compound, space group, system, theory, remark, result, experiment
Te2SeSO8, Cm, +0.5% uniaxial strain along [010], GW (G0W0 from r2SCAN), -, calculated band gap 4.58 eV, -
Hf6VSb2, P-62m, -, LAK, -, calculated band gap 0.00 eV, -
ordered InAs0.25Sb0.75, "Pc, monoclinic", -, HSE12, -, calculated band gap 0.28 eV, -
NaNbO3, "P4mm, tetragonal", -, r²SCAN, -, calculated smallest direct gap 3.056 eV, "NaNbO3 (Pbcm): smallest direct gap = 4.45 eV (295 K, spectroscopic ellipsometry)"
Nb3Mo3Ni2, P4mm, -, MACE-MPA-0 (machine-learned potential), without LO-TO splitting, highest zone-center phonon 218 cm-1, -
Rb2ZnGeSe4, "P4_2/mcm, tetragonal", -, PBEsol+D3(BJ), -, calculated band gap 0.39 eV, -
CrPd3, I4/mmm, -, r2SCAN+SOC, -, magnetic moment 0.85 μB/atom, -
IrGe, "Pnma, orthorhombic", -, HSEsol, -, density of states within about 0.2 eV of the Fermi level 0.397 states/eV per atom, -
Nb4MoIr3, "I4/mmm, tetragonal", -, PBEsol, -, volume 16.0 Å³/atom, -
SrCuSn2Ge, "I4mm, tetragonal", -, PET-OMat-S (machine-learned potential), -, bulk modulus 51 GPa, -
Ru3GaC, Pm-3m, on the lattice of Co3GaC, r²SCAN, -, density of states within about 0.2 eV of the Fermi level 0.630 states/eV per atom; shear modulus (Hill average) 287.0 GPa; Young's modulus (Hill average) 757.8 GPa; elastic constant C11 1284 GPa; elastic constant C12 410.9 GPa; elastic constant C44 215.3 GPa, -
CClN, "Pmmn, orthorhombic", at 3 GPa, rVV10, -, lowest optical phonon at the zone centre (negative if imaginary) 97.38 cm⁻¹, -
YBr3, "R-3, rhombohedral", -, rVV10, -, volume 34.2 Å³/atom, -
Ba2SnBi5, "I4mm, tetragonal", cell parameters taken from Ba2AlBi5, PET-OMat-S (machine-learned potential), -, bulk modulus 32 GPa, -
CdI2-type ZrTe2, -, "ε_[1-100] = +1.6%, uniaxial", HSEsol, -, density of states within about 0.2 eV of the Fermi level 0.132 states/eV per atom, -
Li2Ni2TeO6, "C2/m, monoclinic", -, PBEsol, not the ground state, formation energy -1.26 eV/atom, -
Sr4Hg5La, "P4/mmm, tetragonal", -, PBEsol, -, calculated band gap 0.00 eV, -
WTiS2Se2, P-6m2, -, r2SCAN+D3(BJ), -, density 6.354 g/cm³; mean distance to the nearest neighbour 2.481 Å; lattice constant a 3.315 Å; lattice constant c 12.46 Å; mean distance from the Ti site to its 6 nearest neighbours 2.430 Å, -
TiCo, "Pm-3m, cubic", "ε_[111] = -2.4%, uniaxial", WC, -, "density of states within about 0.2 eV of the Fermi level 1.159 states/eV per atom; mean Fermi velocity 3.204 10⁵ m/s; spin polarisation near the Fermi level 8.37 %; energy relative to the unstrained cell -5.163 meV/atom; uniaxial stress, positive in tension -4.681 GPa", -
CdNiO2, "Pmmm, orthorhombic", cell parameters taken from MgNiO2, WC, -, density of states within about 0.4 eV of the Fermi level 0.277 states/eV per atom; largest spin moment on one atom 1.304 μB, -
Hg2Cd3S3Te2, "R3m, rhombohedral", -, r²SCAN, -, bulk modulus 49 GPa, -
KVCl6, F-43m, "+2% uniaxial strain along [111], other dimensions held", mTASK, doubtful: the differences between the cells may be largely numerical noise or rounding, calculated smallest direct gap 1.645 eV, -
ordered Ba0.25Ca0.75Te, "Cmmm, orthorhombic", -, BLYP, -, calculated band gap 1.93 eV, -
C18H4F4N4S4, "P-1, triclinic", -, HSE06+D3, -, calculated band gap 2.02 eV, -